Calculated properties

crystal & space group & case & functional & θ_D from elastic constants [K] & experiment \\
\hline
9R Li & R3̄m & - & PET-OMAD-S (machine-learned potential) & 356.2 & Li (phase not stated): Debye temperature = 344 K (limit as T approaches 0 K) \\
PdTe2 & P-3m1 & at 0.5 GPa & DFT (PBEsol) & 226.1 & PdTe2 (trigonal CdI2 type, P-3m1) at ambient pressure: Debye temperature = 202 K (single crystal, calorimetric, thermal relaxation calorimetry) \\
MoPdSi2 & P4/mmm & - & r2SCAN+SOC & 251.3 & - \\
tetragonal intermetallic TaIrCo₂ & P4/mmm & - & DFT (PBEsol) & 454.4 & - \\